Simulation summary

crystal & symmetry & system & theory & remark & result & expt. \\
\hline
Re$_2$O$_7$ & P2$_1$2$_1$2$_1$, orthorhombic & - & optB88-vdW & - & formation energy per atom -1.72 eV/atom & formation enthalpy -297.5 kcal/mol (298 K) \\
Heusler TiCo$_2$Si & - & - & LAK & - & a-axis lattice constant 5.790 Å & a = 5.744 Å (powder XRD) \\
cubic Rb$_2$TeBr$_6$ & - & - & DFT (PBE) & - & a-axis lattice constant 11.105 Å & a = 10.713 Å (X-ray diffraction) \\
marcasite-type OsP$_2$ & Pnnm, orthorhombic & - & optB88-vdW & - & formation energy per atom -0.51 eV/atom & formation enthalpy -31.5 kcal/mol, or -0.455 eV/atom (298 K) \\
NbCuK$_2$S$_4$ & Fddd, orthorhombic & on the r2SCAN+rVV10 structure & HISS & - & calculated smallest direct gap 3.56 eV & - \\
K2Mn(SO4)2·2H2O & P-1 & - & r²SCAN+U & - & spin magnetic moment of Mn 4.29 Bohr magnetons & - \\
NaH & Fm-3m & - & PET-OMATPES (a learned potential that was trained on r²SCAN), at its own relaxed structure and not DFT's & - & formation energy per atom -0.29 eV/atom & formation enthalpy -56.3 kJ/mol (at 298 K, from a table of selected values) \\
FeSi$_2$ & Cmce, orthorhombic & - & DFT-LDA & - & spin magnetic moment of Fe 0.00 Bohr magnetons & - \\
NiTa$_2$S$_5$ & Cmcm, orthorhombic & - & r²SCAN-L & - & a-axis lattice constant 3.439 Å; b-axis lattice constant 12.689 Å; unit-cell edge length c 15.189 Å & a = 3.415, b = 12.146, c = 15.097 Å (orthorhombic, earlier experimental structure determination, on the paper's own axes) \\
orthorhombic CrAs & - & - & rVV10 & - & V/N 16.0 A^3/atom & volume 15.57 Å³/atom (diffraction) \\
half-Heusler CoTiSb & F$\bar{4}$3m, cubic & - & r²SCAN+D4 & - & rigidity modulus μ of the isotropic aggregate 86.6 GPa; E$_{iso}$ 220 GPa; orientation-averaged Poisson's ratio 0.268; elastic modulus C$_{11}$ 295 GPa; elastic modulus C$_{12}$ 88.8 GPa; elastic modulus C$_{13}$ 88.8 GPa & Young's modulus 196 GPa (half-Heusler, polycrystal, PEM) \\
rock salt EuS & - & - & rev-vdW-DF2 & - & V/N 24.3 A^3/atom & volume 26.58 Å³/atom (diffraction) \\
zircon-type VGdO$_4$ & - & - & PBE0 & - & rigidity modulus μ of the isotropic aggregate 49.4 GPa; E$_{iso}$ 132 GPa; orientation-averaged Poisson's ratio 0.333; elastic modulus C$_{11}$ 233 GPa; elastic modulus C$_{12}$ 42.7 GPa; elastic modulus C$_{13}$ 85.1 GPa & - \\
CsSnI3 & Pnma & - & DFT (PBE) & it relaxed far from the starting structure & formation energy per atom -0.97 eV/atom & - \\
InCuTe$_2$ & I$\bar{4}$2d, tetragonal & - & r²SCAN+rVV10, corrected for spin-orbit coupling & - & formation energy per atom -0.33 eV/atom & formation enthalpy -107.1 kJ/mol \\
defect chalcopyrite In$_2$HgTe$_4$ & - & - & PBE0 & - & calculated E$_g$ 1.90 eV & band gap 0.86 eV \\
Rb2ZrF6 & P-3m1 & - & BLYP & - & formation energy per atom -3.52 eV/atom & - \\
K2Te & Fm-3m & - & rVV10 & - & formation energy per atom -1.06 eV/atom & - \\
Pb2VO2(SeO3)2Cl & P21 & - & B3LYP & - & calculated smallest direct gap 3.31 eV & - \\
rhombohedral BiFeO3 & R3c & - & r²SCAN+U & in its own antiferromagnetic order & magnetic moment per atom 0.00 μB/atom & BiFeO3 (perovskite): saturation moment per atom 0.01 μB (in a saturating field, 5 K, weak ferromagnetism of canted antiferromagnet, epitaxial film, SQUID magnetometry) \\
L12 Pd3Sn & Pm-3m & - & optB88-vdW & - & a-axis lattice constant 4.038 Å & a = 3.976 Å (single crystal, powder X-ray diffraction) \\
spinel Ga$_2$ZnO$_4$ & - & - & HSE06+D3 & - & calculated E$_g$ 4.55 eV & - \\
β-PdH & - & - & revPBE+D3 & - & V/N 8.3 A^3/atom & volume 8.12 Å³/atom (diffraction) \\
CsTa₃O₆(SeO₃)₂ & P3̄m1 & using the r²SCAN-relaxed structure & mBJ & - & calculated smallest direct gap 4.05 eV & - \\
CoS2 & Pa-3 & - & PBE+U & - & elastic modulus C$_{33}$ 114 GPa; elastic modulus C$_{44}$ 61.7 GPa; elastic modulus C$_{66}$ 61.7 GPa & - \\
zinc blende CdS & F$\bar{4}$3m, cubic & - & DFT (r2SCAN) & - & a-axis lattice constant 5.875 Å & a = 5.818 Å \\
Bi$_3$TeO$_9$B & P6$_3$, hexagonal & - & DFT (r2SCAN) & - & formation energy per atom -1.55 eV/atom & - \\
2H-SnS$_2$ & P$\bar{3}$m1, trigonal & - & r²SCAN+D4 & - & calculated smallest direct gap 2.23 eV & smallest direct gap 2.88 eV (optical measurement) \\
Heusler Pd2ZrAl & Fm-3m & - & PET-OMATPES (a learned potential that was trained on r²SCAN), at its own relaxed structure and not DFT's & - & formation energy per atom -0.84 eV/atom & - \\
Ga$_2$SrS$_4$ & Fddd, orthorhombic & on the r2SCAN structure & PBE0 & - & calculated smallest direct gap 4.72 eV & - \\
alpha-BiB$_3$O$_6$ & C2, monoclinic & - & DFT (r2SCAN) & - & rigidity modulus μ of the isotropic aggregate 31.7 GPa; E$_{iso}$ 79.0 GPa; orientation-averaged Poisson's ratio 0.247; elastic modulus C$_{11}$ 214 GPa; elastic modulus C$_{12}$ 67.7 GPa; elastic modulus C$_{13}$ 66.0 GPa & - \\
ZnBi$_2$B$_2$O$_7$ & Pba2, orthorhombic & - & hybrid DFT (HSE06) & - & a-axis lattice constant 10.852 Å; b-axis lattice constant 11.057 Å; unit-cell edge length c 4.898 Å & a = 10.823, b = 11.016, c = 4.884 Å (293 K, diffraction, on the paper's own axes) \\